Calculated properties

Compound, Space group, Functional, Remark, Result, experimental value
orthorhombic K2NiH2, Fdd2, r2SCAN, -, volume 22 Å3/atom, -
hexagonal Pb2InSe2Cl, P63mc, r2SCAN+rVV10, -, volume 30 Å3/atom, -
trigonal KYGe4, P-3m1, r2SCAN, -, density 4.69 g cm⁻³; cohesion energy 3.84 eV atom⁻¹; DOS at the Fermi level 0.107 per eV per atom, -
rhombohedral Li4TeBr2, R-3m, "a learned potential, on a structure that the potential relaxed and DFT didn't", -, "equilibrium volume V_0 from ML force field relaxation only (no DFT relaxation) 23.42 Å3/atom; MLFF formation energy E_form of the MLFF-optimised structure without DFT re-optimisation -1.509 eV atom⁻¹; MLIP energy above competing phases (MLIP-relaxed structure, no DFT relaxation) 37 meV per atom", -
ZrTc2, Fd-3m, derived from r2SCAN and from Eliashberg theory (on PBEsol's linear response), -, μ₀H_c(0 K) 437 mT, -
monoclinic KLiCdO2, P21/c, r2SCAN+rVV10, -, volume 14 Å3/atom, -
tetragonal Bi2ThO3S2, P4/nmm, HSE06, -, calculated direct gap E_g^dir 1.30 eV, -
ScRuSb, R-3m, r2SCAN, -, density 7.19 g cm⁻³; decomposition energy (negative if stable) 183 meV per atom; DOS at the Fermi level 1.05 per eV per atom, -
cubic LiPt2Cd, Fm-3m, r2SCAN, -, density 13.75 g cm⁻³; decomposition energy (negative if stable) 107 meV per atom; cohesion energy 3.92 eV atom⁻¹; DOS at the Fermi level 0.19 per eV per atom, -
ScF3, Pm-3m, r2SCAN, without LO-TO splitting, top zone-centre optical mode 458 cm-1, "highest zone-centre phonon 520 cm⁻¹ (powder, infrared absorption band)"
ThAuSi, I41md, isotropic Eliashberg theory in PBEsol, -, superconducting transition temperature from isotropic Eliashberg theory 2.8 K, -
rhombohedral PbZrO3, R-3, r2SCAN, -, net magnetic moment μ 0.0 μB/atom, -
ZnZrO3, R3c, r2SCAN, -, d_h 12.4 pC/N; lowest eigenvalue of the piezoelectric strain tensor d_3jk (field along polar axis 3) 4.1 pC/N; highest piezoelectric charge constant in shear 7.4 pC/N; k²_max (thickness-shear mode) 1.1 %, -
monoclinic Cs3BiBr6, P21/c, r2SCAN, -, high-frequency dielectric constant ε_∞ 3.08, -
Li6TlSb, R-3m, PBEsol, -, line resistivity at 8 nm linewidth and 300 K (square cross-section) 41.9 micro-ohm cm, -
monoclinic Sc5Pt2, C2/c, PBE, -, formation energy per atom -0.8 eV atom⁻¹, -